Simulation summary

Compound	Space group	System	lab value	Method	Result
SiC	P3m1	-	SiC (cubic, F-43m): smallest direct gap = 6.0 eV (300 K)	GFN1-xTB (tight binding)	calculated Eg^dir 2.930 eV
Mo	Im-3m	at 5 GPa	-	DFT (PBE)	near-Fermi-level density of states (DOS, window half-width ≈ 0.2 eV) 0.615 states/eV per atom; average Fermi velocity 8.002 10⁵ m/s
rock-salt SrO	Fm3̄m, #225	-	volume = 17.19 Å³/atom (298 K, diffraction)	DFT (r2SCAN)	volume 17 Å^3/atom
cubic HfB	-	-	-	SevenNet-l3i5 (machine-learned potential)	volume 14 Å^3/atom